First-principles data

the Bi$_{5}$GaIn$_{4}$ (100) surface in I$\bar{4}$m2 (9.6 Å thick film) was studied in PBE, where its E$_{vac}$ − E$_{CBM}$ equals 4.04 eV.
AlYLuMg in F$\bar{4}$3m was studied in PBEsol, where its lowest q = 0 optical phonon frequency ν$_{opt}$ (minus sign if imaginary) equals 130.8 cm^-1.
Within PBEsol, the Co$_{9}$MoTa$_{2}$ (0001) surface in R$\bar{3}$m (6.1 Å thick film) is found to have an average nearest-neighbor distance of 2.461 Å, a geometric slab thickness excluding atomic radii of 4.075 Å and a closest atom–atom distance of 2.449 Å.
the GdNaO$_{2}$ (001) surface in I4$_{1}$/amd (8.0 Å thick film) was studied in PBE, where its average nearest-neighbor distance equals 2.294 Å, its geometric slab thickness excluding atomic radii equals 5.721 Å and its closest atom–atom distance equals 2.208 Å.
Within PW91, the MoTa$_{2}$ (001) surface in Fmmm (13.6 Å thick film) is found to have a calculated bandgap of 0.00 eV.
Within BLYP, copper at the magnesium position in antifluorite PbMg$_{2}$ (sublattice concentration 1/16) is found to have an average DOS within approximately ±0.4 eV of the Fermi level of 0.156 states/eV per atom.
Within r²SCAN, aluminum at the silicon position (next to 3 Ge and 1 Si) in Sn$_{4}$GeSi$_{3}$ in R3m (+1% biaxial strain in the (0001) plane, 1/12 doping) is found to have an average DOS within approximately ±0.4 eV of the Fermi level of 0.128 states/eV per atom.
VSnSe4 in P2/m was studied in LDA, where its average DOS within approximately ±0.4 eV of the Fermi level equals 0.632 states/eV per atom, its spin polarization near the Fermi level equals 13.51 % and its maximum local spin moment equals 0.350 μB.
GaAl$_{3}$Sb$_{4}$ in P$\bar{4}$3m was studied in revPBE, where its cell volume per atom equals 30.6 Å^3/atom.
Zn4SnGe3O12 in Cm was studied in PBE, where its crystal density equals 4.400 g/cm3, its average nearest-neighbor distance equals 1.839 Å, its cell length a equals 14.28 Å, its b equals 5.833 Å, its lattice constant c equals 10.05 Å and its conventional unit cell angle β equals 134.6 degrees.
Y3LuO6 in R3 was studied in PBEsol, where its polycrystalline shear wave velocity equals 3.235 km s⁻¹ and its Debye temperature (elastic) equals 446.2 K.
Within PBE, the (11-20) surface of BAlSb2 in R3m (4.0 Å film) is found to have an E$_{surf}$ of 0.38 J/m^2.
A neutral C-on-Ge antisite (3-fold site) in SnSi4C3Ge2 in Cm (30-atom cell, from the pure elements) was studied in WC (remark: doubtful: it includes the strain energy of another functional's geometry), where its defect formation energy equals -1.58 eV.
GaAl$_{3}$N$_{2}$P$_{2}$ in Pm was studied in MACE-MPA-0 (machine-learned potential), where its ΔE$_{f}$ equals -0.66 eV per atom.
the Al$_{2}$GeSiO$_{7}$ (010) surface in Cm (11.8 Å thick film) was studied in PBEsol, where its E$_{surf}$ equals 1.75 J/m^2.
The (11-20) surface of Ga3AlN4 in P3m1 (4.8 Å film) was studied in WC, where its E$_{vac}$ − E$_{CBM}$ equals 4.21 eV.
GaBAsSb in R3m was studied in HSE06@PBE, where its calculated smallest direct gap equals 1.516 eV.
Within PBEsol, Y3Cu2 in P63/m is found to have an average DOS within approximately ±0.4 eV of the Fermi level of 1.130 states/eV per atom.
Within LDA, the Au$_{4}$Pd (001) surface in C2/m (18.0 Å thick film) is found to have an E$_{vac}$ − E$_{F}$ of 5.44 eV.
Within LDA, the K4ZnP2(11-20) surface in R-3m, #166 (d_slab = 11.3 Å) is found to have an ionization potential (IP) of 2.92 eV.
A (110) film of Li2GaPTe (about 10 Å thick (on the ordered crystal's own axes), with Ag for the outermost Li) was studied in PBEsol, where its average nearest-neighbor distance equals 2.522 Å, its thickness excluding van der Waals radii equals 7.894 Å and its separation between a replacement atom and the closest atom in the rest of the thin film equals 2.431 Å.
Within PBE0@PBE, the Al$_{2}$Se$_{3}$ (010) surface in Cc (10.0 Å thick film) is found to have an E$_{vac}$ − E$_{CBM}$ of 3.48 eV.
A sheet of WMoS4 in C2/m (1 layer) was studied in PBE+D3(BJ), where its cleavage energy E$_{cl}$ equals 0.54 J/m^2.
Tin at the bismuth position in BiCuSCl$_{2}$ in Cmcm (25% Sn doping) was studied in optB88-vdW, where its calculated largest eigenvalue gap in the neighborhood of the Fermi level equals 1.086 eV and its calculated HOMO-LUMO gap equals 0.000 eV. In experiments on BiCuSCl2 (Cmcm), the optical gap is 1.25 eV (at an unstated temperature, by diffuse reflectance, on a polycrystalline sample).
Within PBEsol, the Sn$_{3}$Cu$_{2}$AuNi$_{6}$ (10$\bar{1}$0) surface in P$\bar{3}$m1 (10.9 Å thick film) is found to have an E$_{vac}$ − E$_{F}$ of 4.65 eV.
Within PBEsol, the MnP-type PdSi (100) surface (11.1 Å thick film) is found to have an E$_{vac}$ − E$_{F}$ of 4.88 eV.
the GeSiO$_{4}$ (110) surface in C222$_{1}$ (10.0 Å thick film) was studied in PW91 (remark: doubtful: it includes the strain energy of another functional's geometry), where its E$_{surf}$ equals 1.00 J/m^2.
Within PBE, the bcc In (110) surface (15.8 Å thick film) is found to have an average DOS within approximately ±0.2 eV of the Fermi level of 0.517 states/eV per atom.
A nanosheet of MoSeTe in P6$_{3}$mc (2L) was studied in r²SCAN+rVV10, where its calculated bandgap equals 0.71 eV.
Within MACE-MPA-0+D3(BJ) (machine-learned potential), Sc3InGa2Al2O12 in R3 is found to have an arithmetic mean of the Voigt and Reuss shear moduli of 88.34 GPa, a Young's modulus E in the Hill approximation of 227.1 GPa, a C11 of 346.4 GPa, a C12 of 160.6 GPa, a C13 of 100.5 GPa and a C33 of 227.7 GPa.
Within MACE-MPA-0 (machine-learned potential), GaIn$_{5}$As$_{2}$N$_{4}$ in Cm is found to have an arithmetic mean of the Voigt and Reuss shear moduli of 32.04 GPa, a Young's modulus E in the Hill approximation of 86.05 GPa, a highest Γ-point phonon frequency of the simulation cell of 487.6 cm^-1, an energy of mixing ΔE$_{mix}$ (reference states: In$_{5}$GaAs$_{6}$ and In$_{5}$GaN$_{6}$, both in space group Cm) of 103.6 meV per atom, a Hill-averaged Poisson ratio of 0.343 and an empirical Vickers hardness estimate of 4.837 GPa.
The (11-20) surface of NiCuSb2 in P-3m1 (6.1 Å film) was studied in PBEsol, where its calculated bandgap equals 0.00 eV.